Calculated properties

TiZrO4 in P-4m2 was studied in r2SCAN, where its energy of formation equals -3.41 eV per atom. In the lab, TiZrO4 (alloy, Pbcn) shows a formation enthalpy of -2024 kJ/mol, or -3.497 eV/atom (298 K, oxide-melt solution calorimetry).

Within rSCAN, HgZnS2 in P3m1 is found to have a volume of 22.6 Å³ per atom.

Within PBEsol+D3, MgZnCl4 in C2/m (+0.8% biaxial strain in the (100) plane) (remark: doubtful) is found to have a hole mass (harmonic mean over directions) of 1.024 m_e.

TaVO5 in P21/m (+1.2% shear strain between [100] and [010]) was studied in PBE+D3(BJ) (remark: doubtful: the cell may not be fully relaxed), where its mean electron mass equals 1.70 electron masses.

Within AM05, 2H-barium manganite in P6_3/mmc (spins ferromagnetic) is found to have a net moment of 0.60 μB per atom.

A sheet of WV2S6 (on the lattice of WMo2S6) was studied in PBE, where its net moment equals 0.02 μB per atom.

CoNiAl2 in P4/mmm (-2.4% biaxial strain in the (110) plane) was studied in PBE, where its volume equals 11.8 Å³ per atom.

PbHg2I6 in R3m was studied in MACE-MPA-0+D3(BJ) (machine-learned potential), where its elastic constant C11 equals 17.62 GPa, its elastic constant C12 equals 27.89 GPa, its elastic constant C13 equals 7.89 GPa, its elastic constant C33 equals 20.21 GPa and its elastic constant C44 equals 3.51 GPa.

Within PBE, HfNb2C3 in C2/m is found to have an energy of formation of -0.76 eV per atom.

Within PBE, GeSiO4 in Cc (-0.8% biaxial strain in the (001) plane) (remark: doubtful) is found to have a mean distance to the nearest neighbour of 1.662 Å and a longest distance from O to its first shell of neighbours of 1.771 Å.

Zn2GeGa5 in P3m1 was studied in PBEsol (remark: doubtful), where its density of states within about 0.2 eV of the Fermi level equals 0.358 states/eV per atom.

HfNb2CN2 in P3m1 was studied in PBE, where its density of states within about 0.2 eV of the Fermi level equals 0.421 states/eV per atom.

3R-MoSSe (+3% uniaxial strain along [11-20], other dimensions held) was studied in PBE+D3(BJ), where its energy relative to the unstrained cell equals 9.605 meV/atom and its uniaxial stress, positive in tension equals 5.595 GPa.

Ni2TlS2 in I4/mmm was studied in LDA, where its volume equals 16.8 Å³ per atom. In experiments on it, the volume is 18.36 Å³/atom (diffraction).

Within r2SCAN, α-cuprous aluminum tetrachloride is found to have a volume of 24.4 Å³ per atom. As measured, CuAlCl4 (Pna21) has a volume of 25.06 Å³/atom (293 K, diffraction).

LaYAl2O6 in I-42m (+0.8% uniaxial strain along [100]) was studied in PBE, where its volume equals 10.8 Å³ per atom.